First-principles data

formula & symmetry & case & theory & remark & result & measured \\
\hline
V3Mo5N8 & P-3m1 & B substituting for N (next to 3 Mo and 3 V), 1 in 16 & HSE06 & - & density of states N(E) averaged over approximately E$_{F}$ ± 0.4 eV 0.348 states/eV per atom & - \\
Ta5Ru6Ni & Immm & (001) surface, 6.4 Å film & PBEsol & doubtful & density of states N(E) averaged over approximately E$_{F}$ ± 0.2 eV 0.917 states/eV per atom & - \\
SiO2 & C2/m & - & r2SCAN & - & volume 8.2 Å^3/atom & SiO2 (P3221): volume = 12.56 Å³/atom (diffraction) \\
monoclinic Gd$_{2}$OS$_{2}$ & P2$_{1}$/c, No. 14 & (110) slab, 10.6 Å thick film & PBEsol & - & electron affinity χ 3.46 eV & - \\
rhombohedral Ga$_{5}$N$_{4}$P & R3m, No. 160 & neutral native gallium interstitial, 30-atom host supercell & HSE06 & - & density of states N(E) averaged over approximately E$_{F}$ ± 0.4 eV 0.092 states/eV per atom & - \\
orthorhombic Ir$_{3}$Co$_{3}$Nb$_{2}$ & Fmmm, No. 69 & - & r2SCAN & - & crystallographic density D$_{x}$ 14.51 g/cm³; mean nearest-neighbor separation 2.662 Å; length of lattice vector a 7.494 Å; lattice constant b 7.564 Å; c lattice constant 7.584 Å; mean bond length at the Ir site for 12-fold coordination 2.668 Å & - \\
HgGeS & P3m1 & - & r2SCAN & - & volume 26.4 Å^3/atom & - \\
orthorhombic ScY$_{2}$N$_{3}$ & Immm, No. 71 & (010) slab, 4.8 Å thick film & HISS & - & VBM depth below vacuum 3.77 eV & - \\